Mo₃Ru in #123; PBEsol; mean atomic volume 14.9 Å^3/atom
ceria (CeO₂); optB88-vdW; mean atomic volume 13.9 Å^3/atom; vs experiment: volume = 13.18 Å³/atom (298 K, diffraction)
Cd₂SCl₂ in #164; HSE06+D3(BJ); mean atomic volume 22.3 Å^3/atom
PtIr₂CuAl₄ in #99; PET-OMat-S (machine-learned potential); mean atomic volume 13.9 Å^3/atom
alpha-ZrSi in #62; PBEsol; mean atomic volume 17.3 Å^3/atom; vs experiment: volume = 17.41 Å³/atom (diffraction)
TaVSn in #74; MACE-MPA-0 (machine-learned potential); mean atomic volume 17.7 Å^3/atom
In₇Pb₂ in #162; vdW-DF-cx; mean atomic volume 27.0 Å^3/atom
ZnHgS2 in P3m1; PBEsol; mean atomic volume 22.2 Å^3/atom
ordered HgSi₀.₂₅Ge₀.₇₅Te in #156, (0001) biaxial strain, ε = -0.75%; HSE06; mean atomic volume 28.8 Å^3/atom
Ag₂CdGeS₄ in #82, (001) biaxial strain, ε = +0.75%; HSE06; mean atomic volume 23.4 Å^3/atom
ordered BaTe₀.₆S₀.₂Se₀.₂ in #8; HSE06; mean atomic volume 39.9 Å^3/atom
Pt₂RhCu₃ in #123; HISS; mean atomic volume 13.5 Å^3/atom